First-principles data

Calculations on Y2Hf2O5Se2 [I4/mmm] (at 4 GPa) with PBEsol (remark: doubtful) yield a lattice constant c of 23.82 Å.

Calculations on Hf1 N5 Nb2 Ti2 [R-3m] (-2.4% uniaxial strain along [11-20]) with PBEsol yield a lattice constant c of 37.99 Å, a density of 8.721 g/cm³, a mean distance to the nearest neighbour of 2.135 Å, a shortest distance from Hf to its first shell of neighbours of 2.199 Å, a longest distance from Hf to its first shell of neighbours of 2.214 Å and a mean transverse strain of 0.654 %.

In the lab, unstrained SnSb2Te4 (R-3m) shows a = 4.298, c = 41.43 Å (powder, synchrotron X-ray diffraction). In the lab, unstrained SnSb2Te4 (trigonal, R-3m) shows a density of 6.493 g/cm³ (calculated from lattice parameters). With rev-vdW-DF2, we obtain for SnSb2Te4 [R-3m] (-1.2% uniaxial strain along [11-20]) a lattice constant c of 41.73 Å, a density of 6.369 g/cm³, a mean distance to the nearest neighbour of 3.076 Å, a shortest distance from Te to its first shell of neighbours of 3.021 Å, a longest distance from Te to its first shell of neighbours of 3.199 Å and a mean transverse strain of 0.363 %.

With PBE, we obtain for CaTiO<sub>3</sub> (calcium titanium trioxide) [P4mm] (remark: doubtful) a lattice constant c of 4.520 Å.

Calculations on Mo1 S1 Se1 [P-6m2] with PBE+D3(BJ) (remark: doubtful) yield a lattice constant c of 12.40 Å.

Calculations on CrFeAl2Ge2 [P-4m2] (+2% biaxial strain in the (100) plane) with PBEsol yield a lattice constant c of 5.862 Å, a density of 5.722 g/cm³, a mean distance to the nearest neighbour of 2.510 Å, a shortest distance from Al to its first shell of neighbours of 2.558 Å, a longest distance from Al to its first shell of neighbours of 2.761 Å and a strain normal to the (100) plane of -1.571 %.

With PBE, we obtain for Au1 Cd1 Sn2 [P-6m2] (-2.4% uniaxial strain along [11-20]) a lattice constant c of 11.57 Å, a density of 8.813 g/cm³, a mean distance to the nearest neighbour of 2.894 Å, a shortest distance from Sn to its first shell of neighbours of 2.869 Å, a longest distance from Sn to its first shell of neighbours of 3.124 Å and a mean transverse strain of 1.052 %.

Calculations on ordered CdSe<sub>0.5</sub>S<sub>0.5</sub> [P-4m2] (+1% uniaxial strain along [100]) with PBEsol yield a lattice constant c of 5.915 Å, a density of 5.254 g/cm³, a mean distance to the nearest neighbour of 2.563 Å, a shortest distance from Cd to its first shell of neighbours of 2.541 Å, a longest distance from Cd to its first shell of neighbours of 2.627 Å and a mean transverse strain of -0.359 %.

In experiments on unstrained ScCl3 (R-3), a = 6.378, c = 17.79 Å (293 K, diffraction). With PBE+D3(BJ), we obtain for ScCl<sub>3</sub> (scandium trichloride) [R-3] (+4.5% biaxial strain in the (0001) plane) (remark: doubtful) a lattice constant c of 17.48 Å and a strain normal to the (0001) plane of -1.291 %.

Calculations on Mg2 O3 Zn1 [I4/mmm] (+0.8% uniaxial strain along [100]) with PBEsol yield a lattice constant c of 12.64 Å, a density of 4.707 g/cm³, a mean distance to the nearest neighbour of 2.101 Å, a shortest distance from O to its first shell of neighbours of 2.091 Å, a longest distance from O to its first shell of neighbours of 2.127 Å and a mean transverse strain of -0.180 %.

With PBEsol, we obtain for Pb2ZrTiO6 [I4/m] (+1% biaxial strain in the (110) plane) a lattice constant c of 8.200 Å, a density of 8.205 g/cm³, a mean distance to the nearest neighbour of 2.113 Å, a shortest distance from O to its first shell of neighbours of 1.947 Å, a longest distance from O to its first shell of neighbours of 2.108 Å and a strain normal to the (110) plane of -0.728 %.

In the lab, unstrained BaTiO3 (P4mm) shows a density of 6.017 g/cm³ (theoretical (fully dense) density). In the lab, unstrained BaTiO3 (tetragonal, P4mm) shows a = 3.994, c = 4.022 Å (polycrystal, X-ray diffraction). Calculations on tetragonal barium metatitanate [P4mm] (-1.5% biaxial strain in the (100) plane) with PBEsol yield a lattice constant c of 3.976 Å, a density of 6.243 g/cm³, a mean distance to the nearest neighbour of 2.091 Å, a shortest distance from O to its first shell of neighbours of 1.872 Å, a longest distance from O to its first shell of neighbours of 2.002 Å and a strain normal to the (100) plane of 1.031 %.

Calculations on BiNiO<sub>3</sub> (bismuth nickel oxide) [R3c] (+1.5% biaxial strain in the (11-20) plane) with PBE yield a lattice constant c of 13.62 Å, a density of 8.768 g/cm³, a mean distance to the nearest neighbour of 2.049 Å, a shortest distance from Ni to its first shell of neighbours of 1.964 Å, a longest distance from Ni to its first shell of neighbours of 2.033 Å and a strain normal to the (11-20) plane of -1.330 %.

With PBEsol, we obtain for Co1 Fe2 Pd5 [P4/mmm] (+0.75% biaxial strain in the (100) plane) a lattice constant c of 3.783 Å, a density of 10.74 g/cm³, a mean distance to the nearest neighbour of 2.642 Å, a shortest distance from Co to its first shell of neighbours of 2.656 Å, a longest distance from Co to its first shell of neighbours of 2.698 Å and a strain normal to the (100) plane of -0.561 %.

Calculations on Ge1 Sc4 Te7 [P-3m1] with rev-vdW-DF2 (remark: doubtful) yield a lattice constant c of 23.75 Å.

With PBE, we obtain for ordered Hf<sub>0.5</sub>Zr<sub>0.5</sub>SiO<sub>4</sub> [I-4m2] (-1.2% uniaxial strain along [100]) a lattice constant c of 6.041 Å, a density of 5.710 g/cm³, a mean distance to the nearest neighbour of 1.717 Å, a shortest distance from Zr to its first shell of neighbours of 2.117 Å, a longest distance from Zr to its first shell of neighbours of 2.300 Å and a mean transverse strain of 0.221 %.

With PBEsol, we obtain for Ag1 Cu1 Ni4 Sn2 [P4/mmm] (-1% uniaxial strain along [100]) a lattice constant c of 6.402 Å, a density of 9.924 g/cm³, a mean distance to the nearest neighbour of 2.573 Å, a shortest distance from Ag to its first shell of neighbours of 2.653 Å, a longest distance from Ag to its first shell of neighbours of 3.201 Å and a mean transverse strain of 0.462 %.

Calculations on K1 La1 O6 Zr2 [I-42m] (+4.5% biaxial strain in the (100) plane) with PBEsol yield a lattice constant c of 8.768 Å, a density of 5.287 g/cm³, a mean distance to the nearest neighbour of 2.211 Å, a shortest distance from O to its first shell of neighbours of 2.087 Å, a longest distance from O to its first shell of neighbours of 2.228 Å and a strain normal to the (100) plane of -4.046 %.

Calculations on Fe1 Ru1 V2 [P4/mmm] (-0.8% biaxial strain in the (100) plane) with PBEsol yield a lattice constant c of 5.729 Å, a density of 8.769 g/cm³, a mean distance to the nearest neighbour of 2.493 Å, a shortest distance from Fe to its first shell of neighbours of 2.469 Å, a longest distance from Fe to its first shell of neighbours of 2.469 Å and a strain normal to the (100) plane of 0.912 %.

With PBE, we obtain for Fe2CoNi [P4/mmm] (remark: doubtful) a lattice constant c of 5.463 Å.

When unstrained LiAsF6 (R-3) is measured, a = 5.016, c = 13.028 Å (powder XRD). With PBEsol, we obtain for LiAsF<sub>6</sub> (lithium hexafluoroarsenate(V)) [R-3] (-1% uniaxial strain along [11-20]) a lattice constant c of 13.23 Å, a density of 3.345 g/cm³, a mean distance to the nearest neighbour of 1.804 Å, a shortest distance from As to its first shell of neighbours of 1.770 Å, a longest distance from As to its first shell of neighbours of 1.771 Å and a mean transverse strain of 0.095 %.

When unstrained Mg2Ni (Mg2Ni type, P6222) is measured, a = 5.19, c = 13.21 Å and the density is 3.46 g/cm³. Calculations on hexagonal Mg<sub>2</sub>Ni [P6<sub>2</sub>22] (+1.5% biaxial strain in the (10-10) plane) with PBEsol yield a lattice constant c of 13.27 Å, a density of 3.502 g/cm³, a mean distance to the nearest neighbour of 2.626 Å, a shortest distance from Ni to its first shell of neighbours of 2.562 Å, a longest distance from Ni to its first shell of neighbours of 2.695 Å and a strain normal to the (10-10) plane of -0.961 %.

Calculations on Lu2Ge2O5 [P-3m1] (at 3 GPa) with PBE (remark: doubtful) yield a lattice constant c of 12.63 Å, a density of 7.643 g/cm³ and a change in volume of -8.767 %.

With PBEsol, we obtain for Ca3AsPO8 [R3m] (+1% uniaxial strain along [11-20]) a lattice constant c of 18.67 Å, a density of 3.763 g/cm³, a mean distance to the nearest neighbour of 1.774 Å, a shortest distance from O to its first shell of neighbours of 1.541 Å, a longest distance from O to its first shell of neighbours of 1.705 Å and a mean transverse strain of -0.297 %.